HSE06+D3 predicts that Bi2Ge2TeSe4 (space group P-3m1) has a calculated minimum direct band gap of 0.91 eV and a ρ_calc of 7.32 g/cm^3.
HSE06 predicts that AlCuGeS4 (space group Imma) has a calculated minimum direct band gap of 1.06 eV.
HSE06 predicts that K3SbTe4 (space group I-43m) has a calculated minimum direct band gap of 1.14 eV.
r2SCAN predicts that SrHF (space group P4/nmm) has a calculated minimum direct band gap of 4.84 eV.
HSEsol gives Cs2SiS3 (space group C2/m) a calculated minimum direct band gap of 4.05 eV, a ρ_calc of 3.32 g/cm^3 and an energy relative to competing phases of -43 meV atom⁻¹.
HSE06 predicts that BePb2O3 (space group R32) has a calculated minimum direct band gap of 4.01 eV.
HSE06 gives CdSiAs2 (space group Pna21) a calculated minimum direct band gap of 1.64 eV. In the lab, CdSiAs2 (chalcopyrite, I-42d) shows a band gap of 1.55 eV (298 K, direct).
r2SCANh gives La3SbO3 (space group C2/m) a calculated minimum direct band gap of 1.57 eV, a calculated electronic band gap Eg with SOC included of 1.41 eV, a ρ_calc of 6.28 g/cm^3 and an energy relative to competing phases of -11 meV atom⁻¹.
HSE06 gives SnTl3Cl5 (space group C2/m) a calculated minimum direct band gap of 3.01 eV.
r2SCANh predicts that BeMgH4 (space group Cmcm) has a calculated minimum direct band gap of 4.77 eV, a ρ_calc of 1.17 g/cm^3 and an energy relative to competing phases of 13 meV atom⁻¹.
HSE06 predicts that FeCsO2 (space group Ima2) has a calculated minimum direct band gap of 4.85 eV and a ρ_calc of 4.89 g/cm^3.
r2SCAN+U predicts that V4MnO5 (space group P-1) has a calculated minimum direct band gap of 2.05 eV.
r2SCAN+U gives Al2GaCoO6 (space group R3) a calculated minimum direct band gap of 3.29 eV.
r2SCAN gives ReCr2Mg3O8 (space group P-4m2) a calculated minimum direct band gap of 0.79 eV.
PBE gives Al2BaO4 (space group I-4) a calculated minimum direct band gap of 4.22 eV. Experimentally, Al2BaO4 (P63) has a band gap of 5.8 eV (approximate).
HSE06 predicts that TiCu2Cs2Se4 (space group P42/mcm) has a calculated minimum direct band gap of 2.69 eV.
r2SCAN predicts that alpha-VNaO3 has a calculated minimum direct band gap of 3.65 eV. Experimentally, it has a band gap of 3.1 eV (powder, 295 K, diffuse reflectance).
HSE06 gives Cu6TaNbSe8 (space group F-43m) a calculated minimum direct band gap of 2.52 eV, a ρ_calc of 5.62 g/cm^3 and an energy relative to competing phases of -1 meV atom⁻¹.
r2SCAN+rVV10 predicts that AlN (space group Fm-3m) has a calculated minimum direct band gap of 6.56 eV. Experiment gives AlN (F-43m) a smallest direct gap of 5.93 eV (film, spectroscopic ellipsometry).
PBE predicts that BaPr2MnS5 (space group I4/mcm) (remark: 4f levels left out) has a calculated minimum direct band gap of 1.14 eV.
HSE06 predicts that AuCuRb4C4 (space group R-3m) has a calculated minimum direct band gap of 3.63 eV, a ρ_calc of 3.67 g/cm^3 and an energy relative to competing phases of 297 meV atom⁻¹.
HSE06 predicts that Au3TeBr (space group R3m) has a calculated minimum direct band gap of 2.77 eV.
HSE06 predicts that TbRbS2 (space group I4/mcm) (remark: 4f levels left out) has a calculated minimum direct band gap of 3.42 eV.
HSE06 gives TaLu2NaO6 (space group R3) a calculated minimum direct band gap of 5.71 eV.
HSEsol gives Al2CaSe4 (space group I422) a calculated minimum direct band gap of 3.82 eV, a ρ_calc of 3.98 g/cm^3 and an energy relative to competing phases of 28 meV atom⁻¹.
HSE06 gives TlY2CuO4 (space group R-3m) a calculated minimum direct band gap of 1.67 eV.
HSE06 predicts that Th(AsO4)Cl (space group C2/m) has a calculated minimum direct band gap of 5.66 eV.
HSE06 predicts that Mg2ZnN2 (space group P-4m2) has a calculated minimum direct band gap of 1.99 eV.
vdW-DF3-opt2 gives CaPtO3 (space group Cmcm) a calculated minimum direct band gap of 1.32 eV.
r2SCANh gives ZnBa2S3 (space group Pnma) a calculated minimum direct band gap of 2.95 eV and a ρ_calc of 4.49 g/cm^3. In the lab, it shows a band gap of 3.18 eV (powder, optical absorption spectrum) and a density of 4.52 g/cm³ (orthorhombic, calculated from lattice parameters).
r2SCAN predicts that LiTaMoO6 (space group R3) has a calculated minimum direct band gap of 3.01 eV.
HSE06 predicts that AgCs2AsBr6 (space group P4mm) has a calculated minimum direct band gap of 0.60 eV.